| crystal | symmetry | case | observed | method | volume per atom [Å³/atom] |
|---|---|---|---|---|---|
| lime (calcium oxide) | - | at 12 GPa | CaO (Fm-3m) at ambient pressure: volume 13.91 Å³/atom (diffraction) | PBEsol | 12.5 |
| gallium(II) sulfide (GaS) | P63/mmc | - | - | r²SCAN+rVV10 | 17.8 |
| AlRh | Cmmm | - | - | PET-OMAD-S (machine-learned potential) | 13.1 |
| CdN6 | C2 | - | - | r2SCAN | 14.3 |